First-principles data

DFT (LDA) run on CdAl4P4Se [R3m, rhombohedral] finished: calculated lowest direct bandgap = 1.916 eV
DFT-HSE06 run on Cu2SiS3 [Imm2, orthorhombic], -2.25% biaxial strain in the (010) plane finished: calculated lowest direct bandgap = 1.412 eV, strain energy = 8.773 meV per atom, mean biaxial stress (tension positive) = -3.591 GPa [measured: unstrained Cu2SiS3 (Cc): band gap = 2.56 eV (powder)]
PBE0 run on In3AlN4 [P-43m, cubic], +1% biaxial strain in the (001) plane finished: calculated lowest direct bandgap = 2.128 eV
DFT-HSE06 run on Mg6ZnS2Se5 [R3m] finished: calculated lowest direct bandgap = 3.077 eV, directional harmonic mean hole mass ⟨1/m_h*⟩⁻¹ = 0.547 m_0
DFT-r2SCAN run on NbOsP [F-43m, cubic] finished: calculated lowest direct bandgap = 1.817 eV
HISS+SOC run on NaLi2AcP2 [P-3m1, trigonal] finished: calculated lowest direct bandgap = 2.047 eV
DFT-HSE06 run on Cd3Se2Te [C222, orthorhombic] finished: calculated lowest direct bandgap = 1.358 eV
DFT-HSE06 run on Pb4CdSe2Te3 [R3m, rhombohedral] finished: calculated lowest direct bandgap = 0.885 eV
DFT-HSE06 run on Ga5Al2As4Sb3 [R3m] finished: calculated lowest direct bandgap = 0.238 eV
DFT-HSE06 run on Ga3SiCN3 [Pm, monoclinic] finished: calculated lowest direct bandgap = 3.867 eV
rVV10 run on SeTe2 [P1, triclinic], +1% biaxial strain in the (001) plane finished: calculated lowest direct bandgap = 0.247 eV
DFT-r2SCAN run on BeZnS2 [P-4m2, tetragonal] finished: calculated lowest direct bandgap = 3.651 eV
r2SCAN50+SOC run on SnPbCd2SeTe3 [Pm, monoclinic] finished: calculated lowest direct bandgap = 2.849 eV
DFT-HSE06 run on AgMn2InTe4 [I-42m, tetragonal], -1.5% biaxial strain in the (001) plane finished: calculated lowest direct bandgap = 2.069 eV, largest atomic spin magnetic moment = 4.597 Bohr magnetons, strain energy = 1.834 meV per atom, mean biaxial stress (tension positive) = -0.603 GPa
DFT-HSE06 run on Bi2Se3 [P2_1/m, monoclinic], -4.5% biaxial strain in the (100) plane finished: calculated lowest direct bandgap = 1.653 eV, strain energy = 23.16 meV per atom, mean biaxial stress (tension positive) = -2.380 GPa [measured: unstrained Bi2Se3 (trigonal layered, R-3m): band gap = 0.2 eV (optical measurement)]
DFT-HSE06 run on BaMg2SbBi [P3m1], on the lattice of SrMg2SbBi finished: calculated lowest direct bandgap = 1.733 eV
evGW0@r2SCAN run on InScN2 [I-42d], on the lattice of InGaN2 finished: calculated lowest direct bandgap = 3.724 eV
DFT-HSE06 run on Mg4ZnCdO6 [C2/m] finished: calculated lowest direct bandgap = 4.242 eV
sX-LDA run on MgCd2ZnO4 [R3m, rhombohedral] finished: calculated lowest direct bandgap = 1.383 eV
sX-LDA run on Zn2InNO2 [Cmc21] finished: calculated lowest direct bandgap = 1.524 eV
DFT-HSE06 run on Ag2GaAlO4 [I-4, tetragonal] finished: calculated lowest direct bandgap = 2.242 eV
TASK run on AlBAs2 [R3m], -2% uniaxial strain along [1-100] finished: calculated lowest direct bandgap = 1.165 eV
DFT-HSE06 run on CdSnZn2Te4 [I-4], +0.75% uniaxial strain along [001] finished: calculated lowest direct bandgap = 1.834 eV, strain energy = 0.114 meV per atom, σ_uniaxial (tensile > 0) = 0.144 GPa
GW (G0W0@HSE06) run on Li6OTe2 [Fm-3m] finished: calculated lowest direct bandgap = 2.594 eV
DD-RSH-CAM run on ScAlCO [P6_3mc, hexagonal], -1.6% uniaxial strain along [1-100] finished: calculated lowest direct bandgap = 3.664 eV
evGW@r2SCAN run on R-Nb2O5 [C2/m], -2% uniaxial strain along [010] finished: calculated lowest direct bandgap = 5.150 eV [measured: unstrained Nb2O5 (orthorhombic, Pbam): band gap = 3.5 eV]
DD-r2SCANH run on tetragonal AgGaS2, +1.5% uniaxial strain along [001], other dimensions held finished: calculated lowest direct bandgap = 2.568 eV [measured: unstrained AgGaS2 (I-42d): band gap = 2.62 eV (298 K)]
DFT-HSE06 run on MgHgSn2As3P [P1, triclinic], +1.5% biaxial strain in the (001) plane finished: calculated lowest direct bandgap = 0.552 eV, strain energy = 2.784 meV per atom, mean biaxial stress (tension positive) = 1.087 GPa
r2SCANh run on CuPO4 [I-4, tetragonal], on the lattice of CuAsO4 finished: calculated lowest direct bandgap = 1.648 eV
DFT-HSE06 run on wurtzite ZnSe, -3% biaxial strain in the (10-10) plane finished: calculated lowest direct bandgap = 2.545 eV [measured: unstrained ZnSe (wurtzite, P63mc): band gap = 2.8 eV (300 K, direct)]
SCAN run on Ba2CdO3 [Immm, orthorhombic], on the lattice of Sr2CdO3 finished: calculated lowest direct bandgap = 2.812 eV
HISS run on W2MoS5Se [Cm, monoclinic] finished: calculated lowest direct bandgap = 2.214 eV